crystal  symmetry  system  method  remark  result  lab value
tetragonal intermetallic TaVCo₄Mo₂  P-4m2, tetragonal  -  PET-OMat-S (machine-learned potential)  -  c44 91.17 GPa; ν_H 0.375; longitudinal wave speed c_L in a polycrystal 5.053 km s⁻¹; aggregate shear-wave velocity V_S 2.260 km s⁻¹; Θ_D (elastic) 322.4 K  -
A15 Ta₃Au  -  -  r2SCAN  -  D(E) averaged from about 0.2 eV below to about 0.2 eV above E_F 1.365 states/eV per atom; polycrystalline shear modulus in the Voigt-Reuss-Hill approximation 79.29 GPa; E_Hill 212.0 GPa; c11 419.5 GPa; c12 115.0 GPa; c44 49.61 GPa  -
triclinic intermetallic Pt₄PdCo₇  P-1, triclinic  -  BEEF-vdW  -  net magnetization 1.18 μ_B/atom  -
γ′-NbCo₃  -  +1.6% uniaxial strain along [001]  PET-MAD-S 1.6 (machine-learned potential)  -  average volume per atom 11.8 Å³/atom  -
Zn3STe2  I212121  -  r2SCAN  -  average volume per atom 23.1 Å³/atom  -
rhombohedral ZrTa₃O₆ (zirconium tantalum oxide)  R-3, rhombohedral  -  MACE-MPA-0 (machine-learned potential)  -  average volume per atom 14.4 Å³/atom  -
WCo5  Cmmm  -  PBEsol+SOC  -  net magnetization 0.75 μ_B/atom  -
tetragonal Cs₂SnF₄I₂  I4/mmm, tetragonal  -  PBEsol  -  average volume per atom 28.8 Å³/atom  -
rhombohedral intermetallic Co₃Ni  R-3m, rhombohedral  +3% biaxial strain in the (0001) plane, other dimensions held  AM05  -  calculated band gap 0.00 eV  -
cubic intermetallic Li₃Dy  Fm-3m, cubic  -  rMS-RPBEl  doubtful: the run may have ended in a false, metastable or unconverged electronic or spin state  D(E) averaged from about 0.2 eV below to about 0.2 eV above E_F 2.904 states/eV per atom; Fermi-surface average of v_F 1.635 10⁵ m/s; near-E_F spin polarization -62.42 %; maximum local spin moment 4.475 μB  -
Na2ZnTiTe4  I-4  -  HSE06  -  average volume per atom 35.1 Å³/atom  -
SeO2  Pmc21  -2% biaxial strain in the (010) plane  rev-vdW-DF2  doubtful: it relaxed to a cell whose proportions differ from the given one's by over 8%  average volume per atom 13.9 Å³/atom  unstrained SeO2 (P42/mbc): volume 14.65 Å³/atom (173 K, diffraction)